First-principles data

Crystal	Symmetry	Case	Theory	Remark	Mean atomic volume [Å^3/atom]	experiment
FeTi3	Immm	-	PET-OMat-S (machine-learned potential)	-	15.0	-
CaIn4O8Sr	F-43m	-	MACE-MPA-0 (machine-learned potential)	-	15.4	-
In2Ir	P-62m	-	r2SCAN meta-GGA	-	19.4	-
CuSn3Sr2	Cm	-	BEEF-vdW	-	28.9	-
CdMg4S4Se	I-4m2	-	DFT (PBEsol)	-	23.7	-
GaPSi	R3m	-	PET-MAD-S 1.6 (machine-learned potential)	-	20.2	-
Y2IrAgC	P4/mmm	-	HSE06 hybrid DFT	-	19.3	-
LaSi2Sr	Cmcm	-	HSE06 hybrid DFT	-	26.9	-
Pd3PtSi4Ti2Zr2	Fmm2	-	DFT (PBEsol)	-	17.4	-
CaAgBi	P63mc	-	DFT (PBEsol)	-	25.6	-
AgAl2Pd	Fm-3m	-	EAM (force field)	-	17.0	-
RuPt	Pm-3m	-	mBEEF	-	14.3	-
ordered Ge0.25Si0.75	R3m	-	DFT (PBEsol)	-	20.6	-
AuCuIn4	P4/mmm	-	PET-OMat-S (machine-learned potential)	-	23.2	-
Ba3Lu4O9	R32	(0001) biaxial strain, ε = +1%	r2SCAN meta-GGA	-	16.4	unstrained Ba3Lu4O9 (R3): volume 16.24 Å³/atom (diffraction)
PdTi5	P4/mmm	-	BLYP	doubtful: it relaxed to a cell whose proportions differ from the given one's by over 8%	17.3	-